DFT results

crystal; symmetry; case; method; remark; result; measured
CrFeCuGa; P4mm; at 8 GPa; PBE; -; "unit-cell edge length a 2.877 angstrom; c lattice constant 5.962 angstrom; ρ_calc 8.111 g/cm³; mean nearest-neighbor separation 2.485 angstrom; d_min(Ga–first shell) 2.468 angstrom; distance from Ga to its farthest first-shell neighbor 2.877 angstrom"; -
rhombohedral Zn5S4Se; R3m, #160; [1-100] axis strained uniaxially by +0.5%; PBEsol; -; atomic volume 19.9 Å³/atom; -
HfZrGe2O8; Cm; -; PBE; -; electron band mass 0.56 m_e; -
orthorhombic V2MoNbO8; Pmmm, #47; -; r2SCAN; -; "D(E) averaged from about 0.4 eV below to about 0.4 eV above EF 0.383 states/eV per atom; spin polarization P close to the Fermi level 71.86 %; maximum spin magnetic moment on a single atom 1.661 μ_B"; -
InGaSbAs; P3m1; -; PBE; -; "ρ_calc 5.266 g/cm³; mean nearest-neighbor separation 2.657 angstrom; unit-cell edge length a 4.372 angstrom; c lattice constant 7.263 angstrom; average Sb-site bond length (4 nearest neighbors) 2.760 angstrom"; -
orthorhombic Sn2PbBaO6; Amm2, #38; -0.8% biaxial strain parallel to (001); PBE; -; "unit-cell edge length a 8.247 angstrom; b 5.832 angstrom; c lattice constant 5.949 angstrom; ρ_calc 7.869 g/cm³; mean nearest-neighbor separation 2.182 angstrom; d_min(Pb–first shell) 2.444 angstrom"; -
rhombohedral Sn2Si5C2Ge5; R3m, #160; [0001] axis strained uniaxially by -2%; r2SCAN; -; D(E) averaged from about 0.4 eV below to about 0.4 eV above EF 0.090 states/eV per atom; -
trigonal SnZrS2Se2; P3m1, #156; -; PBE+D3(BJ); -; atomic volume 23.6 Å³/atom; -
hexagonal Sn3Th5; P63/mcm, #193; -; PET-OMat-S (machine-learned potential); -; formation energy per atom -0.48 eV per atom; formation enthalpy = -510 kJ/mol (give or take 0.021, by direct synthesis calorimetry)
orthorhombic SiSn; Pmma, #51; -2.4% biaxial strain parallel to (100); PBEsol; -; "strain energy 13.63 meV/atom; average in-plane normal stress (+ tensile, − compressive) -3.289 GPa"; -
tetragonal SnZnPb3S5; I4mm, #107; -; PBEsol; -; calculated Eg 0.27 eV; -
tetragonal Cu2MgO4; I41/a, #88; at 1.5 GPa; PBE; -; "unit-cell edge length a 5.420 angstrom; c lattice constant 9.398 angstrom; ρ_calc 5.183 g/cm³; mean nearest-neighbor separation 1.892 angstrom; d_min(Mg–first shell) 2.195 angstrom; distance from Mg to its farthest first-shell neighbor 2.352 angstrom"; -
trigonal Al4Se3S; P3m1, #156; [11-20] axis strained uniaxially by +1%; PBE+D3(BJ); -; "lowest zone-center optical phonon frequency (negative if imaginary) 21.70 cm⁻¹; relative permittivity εr (electronic contribution, averaged over directions) 6.528"; -
tetragonal TiBaO3; -; uniaxial [001] strain of +1%, laterally clamped; PET-OMAD-S (machine-learned potential); -; "strain energy 0.481 meV/atom; axial stress under uniaxial loading (tensile positive) 1.167 GPa"; -
CeFeCoGe2; I-4m2; -; PBE; doubtful; D(E) averaged from about 0.2 eV below to about 0.2 eV above EF 1.226 states/eV per atom; -
rhombohedral ZnCO3; R-3c, #167; with the lattice vectors of CdCO3; PBE; -; electron band mass 0.55 m_e; -